How well do first-principles methods describe Bi2GeTe4 (R-3m)?

### Highest zone-center phonon (calculated without LO-TO splitting)
| source | value | notes |
|---|---|---|
| optPBE-vdW | 143 cm⁻¹ | calculated |
| GFN1-xTB (tight binding) | 180.9 cm⁻¹ | calculated |
| r2SCAN+rVV10 | 153 cm⁻¹ | calculated |
| optB88-vdW | 151.1 cm⁻¹ | calculated |
| LDA | 152.7 cm⁻¹ | calculated |
| rVV10 | 139.7 cm⁻¹ | calculated |
| lab | 152 cm⁻¹ | single crystal, 300 K, Raman scattering |
| lab | 159.8 cm⁻¹ | single crystal, 4 K, Raman scattering |

### Lattice constant a
| source | value | notes |
|---|---|---|
| rev-vdW-DF2 | 4.361 Å | calculated |
| PBE | 4.376 Å | calculated |
| r2SCAN+rVV10 | 4.333 Å | calculated |
| rVV10 | 4.431 Å | calculated |
| lab | 4.324 Å | hexagonal |
| lab | 4.322 Å | trigonal |
| lab | 4.318 Å | trigonal, XRD |

### Lattice thermal conductivity at 300 K
| source | value | notes |
|---|---|---|
| Boltzmann equation in the hybrid HSE06+D3, by the Boltzmann equation in HSE06 | 1.23 W/(m K) | calculated |
| lab | 0.29 W/(m K) | thermal conductivity, 350 K, less the electrons' part, lattice part quoted from Singh and Soni |
| lab | 0.45 W/(m K) | thermal conductivity, 295 K, less the electrons' part, lattice part quoted from Chen et al. |

### Density
| source | value | notes |
|---|---|---|
| rVV10 | 7 g/cm³ | calculated |
| optB88-vdW | 7.13 g/cm³ | calculated |
| vdW-DF3-opt2 | 7.35 g/cm³ | calculated |
| r2SCAN+D4 | 7.24 g/cm³ | calculated |
| r2SCAN | 7.05 g/cm³ | calculated |
| rev-vdW-DF2 | 7.306 g/cm³ | calculated |
| PBE | 7.405 g/cm³ | calculated |
| PBEsol | 7.58 g/cm³ | calculated |
| optB86b-vdW | 7.33 g/cm³ | calculated |
| HSE06+D3 | 7.82 g/cm³ | calculated |
| r2SCAN+rVV10 | 7.31 g/cm³ | calculated |
| vdW-DF-cx | 7.5 g/cm³ | calculated |
| r2SCANh | 7.18 g/cm³ | calculated |
| lab | 7.512 g/cm³ | trigonal, X-ray density |

### Lattice constant c
| source | value | notes |
|---|---|---|
| r2SCAN+rVV10 | 42.02 Å | calculated |
| rVV10 | 41.88 Å | calculated |
| rev-vdW-DF2 | 41.41 Å | calculated |
| PBE | 40.61 Å | calculated |
| lab | 41.38 Å | hexagonal |
| lab | 41.259 Å | powder X-ray diffraction |
| lab | 41.293 Å | trigonal |

### Band gap
| source | value | notes |
|---|---|---|
| evGW0 | 0.98 eV | calculated |
| GW (G0W0@r2SCAN) | 0.96 eV | calculated |
| G0W0@r2SCAN | 0.77 eV | calculated |
| HSE06 | 1.00 eV | calculated |
| LAK | 0.78 eV | calculated |
| PBEsol | 0.47 eV | calculated |
| r2SCAN | 0.75 eV | calculated |
| mBJ | 0.88 eV | calculated |
| PBE | 0.52 eV | calculated |
| vdW-DF3-opt2 | 0.48 eV | calculated |
| HSEsol | 0.85 eV | calculated |
| vdW-DF-cx | 0.52 eV | calculated |
| LDA | 0.47 eV | calculated |
| DD-RSH-CAM | 0.59 eV | calculated |
| lab | 0.18 eV | - |
| lab | 0.2 eV | - |

### Volume
| source | value | notes |
|---|---|---|
| optPBE-vdW | 34.15 Å³/atom | calculated |
| vdW-DF-cx | 31.65 Å³/atom | calculated |
| r2SCANh | 33.09 Å³/atom | calculated |
| PBEsol | 30.98 Å³/atom | calculated |
| r2SCAN | 33.67 Å³/atom | calculated |
| LDA | 30.97 Å³/atom | calculated |
| rev-vdW-DF2 | 32.48 Å³/atom | calculated |
| HSE06+D3 | 30.38 Å³/atom | calculated |
| PBE | 32.07 Å³/atom | calculated |
| vdW-DF-C09 | 31.77 Å³/atom | calculated |
| r2SCAN+D4 | 32.79 Å³/atom | calculated |
| rVV10 | 33.92 Å³/atom | calculated |
| optB86b-vdW | 32.37 Å³/atom | calculated |
| SCAN+rVV10 | 31.93 Å³/atom | calculated |
| lab | 29.61 Å³/atom | diffraction |

### Formation energy
| source | value | notes |
|---|---|---|
| SCAN+rVV10 | -0.118 eV/atom | calculated |
| HSE06+D3 | -0.202 eV/atom | calculated |
| PBEsol | -0.181 eV/atom | calculated |
| rVV10 | -0.189 eV/atom | calculated |
| optB88-vdW | -0.187 eV/atom | calculated |
| r2SCAN | -0.189 eV/atom | calculated |
| optB86b-vdW | -0.183 eV/atom | calculated |
| rev-vdW-DF2 | -0.186 eV/atom | calculated |
| r2SCANh | -0.184 eV/atom | calculated |
| vdW-DF3-opt2 | -0.181 eV/atom | calculated |
| r2SCAN+D4 | -0.193 eV/atom | calculated |
| LDA | -0.177 eV/atom | calculated |
| PBE | -0.012 eV/atom | calculated |
| r2SCAN+rVV10 | -0.196 eV/atom | calculated |
| lab | -114 kJ/mol, or -0.169 eV/atom | formation enthalpy |
| lab | -149.8 kJ/mol, or -0.2218 eV/atom | formation enthalpy, 298 K, EMF |